[mBJ] ordered Sn0.75Ge0.25O2 (space group #47), strained +2.25% in shear between [001] and [010]: harmonic average of the effective mass of holes over crystal directions = 2.225 m₀
[PBE] ZrGa3 (space group I4/mmm): volume = 17.6 A^3/atom; vs lab value: volume 17.21 Å³/atom (diffraction)